First-principles data

compound; space group; system; method; result; measured
CsCl-type cobalt aluminide; -; -; LDA; "density of states within about 0.2 eV of the Fermi level 0.399 states/eV per atom; mean Fermi velocity 3.389 10⁵ m/s; shear modulus (Hill average) 126.5 GPa; Young's modulus (Hill average) 315.4 GPa; elastic constant C11 324.4 GPa; elastic constant C12 149.5 GPa"; Young's modulus = 294 GPa (B2)
beta-AgLi; Pm-3m; -; PBE; volume 16 Å³ per atom; volume = 15.90 Å³/atom (diffraction)
ferroelectric LiNbO3; R3c; at 16 GPa; PBEsol; "lattice constant a 4.938 Å; lattice constant c 13.39 Å; density 5.208 g/cm³; mean distance to the nearest neighbour 1.877 Å; shortest distance from Li to its first shell of neighbours 1.913 Å; longest distance from Li to its first shell of neighbours 2.121 Å"; "LiNbO3 (R3c) at ambient pressure: density = 4.64 g/cm³ (298 K); LiNbO3 (hexagonal, R3c) at ambient pressure: a = 5.15, c = 13.86 Å (single crystal)"
AlB2-type yttrium diboride; -; -; r2SCAN; "density of states within about 0.2 eV of the Fermi level 0.286 states/eV per atom; mean Fermi velocity 6.496 10⁵ m/s; Young's modulus (Hill average) 359.4 GPa; elastic constant C11 367.7 GPa; elastic constant C12 49.13 GPa; elastic constant C13 79.06 GPa"; -
B2AsN; P-4m2; -; GFN1-xTB (tight binding); volume 10 Å³ per atom; -
cubic indium phosphide; F-43m; +1.5% biaxial strain parallel to (111); PBEsol; "lattice constant a 5.923 Å; density 4.663 g/cm³; mean distance to the nearest neighbour 2.550 Å; shortest distance from In to its first shell of neighbours 2.550 Å; longest distance from In to its first shell of neighbours 2.569 Å; strain normal to the (111) plane -0.911 %"; "unstrained InP (F-43m): a = 5.87 Å (300 K); unstrained InP (zincblende, F-43m): density = 4810 kg/m³ (298 K)"
BeLiP; P4/nmm; -; PET-OMAD-S (machine-learned potential); formation energy -0.6 eV per atom; -
wurtzite zinc sulfide; -; biaxially strained by -3% in the (11-20) plane, cell otherwise fixed; r2SCAN; electron effective mass 0.21 electron masses; unstrained ZnS (P63mc): electron mass = 0.28 m_e (experimental value quoted from Madelung's 1992 compilation)